## CuRbTe [P4/nmm, #129], biaxial ε∥ = -0.5%, (001) plane
PBE results
atomic volume: 30 Å3/atom

## AlGa5N6 [P3m1, #156], (0001) biaxial strain, ε∥ = -1.5%, ε⊥ = 0
PBEsol results
mh* (harmonic average over directions): 0.536 mₑ
E(ε) − E(0): 7.796 meV/atom
mean in-plane normal stress in the tension-positive convention: -7.685 GPa

## ZnSiO3 [R32, #155], biaxial ε∥ = -1%, (0001) plane
SevenNet-l3i5 (machine-learned potential) results
atomic volume: 9 Å3/atom
experiment: unstrained ZnSiO3 (C2/c): volume 11.05 Å³/atom (diffraction)

## rock-salt CrN [Fm-3m]
MACE-MPA-0 (machine-learned potential) results
remark: not the ground state
incompressibility: 145 GPa
experiment: bulk modulus 257 GPa (powder, 300 K, synchrotron X-ray diffraction in a large-volume press)

## SnSiO4 [I4_1md, #109], at the lattice parameters of SiGeO4
AM05 results
calculated Eg: 4.4 eV

## InGe2SbS5, atomically thin sheet, +3.6% equibiaxial in-plane strain
HSE06@PBE results
remark: doubtful
electron affinity χ: 5.0 eV

## rock-salt NaCl [Fm-3m, #225]
PET-OMAD-S (machine-learned potential) results
remark: without LO-TO splitting
maximum zone-center phonon frequency (no LO-TO splitting): 166 cm⁻¹
experiment: NaCl (Fm-3m): highest zone-centre phonon 164 cm⁻¹ (film, far-infrared transmission)

## Sr4GeSeTe4 [R3m, #160]
PBEsol results
atomic volume: 33 Å3/atom